DFT results

tetragonal SbAsO4 (I41/a) / DFT (LDA) / mean atomic volume 12 Å3/atom [experimental value: SbAsO4 (P21/m): volume = 14.65 Å³/atom (diffraction)]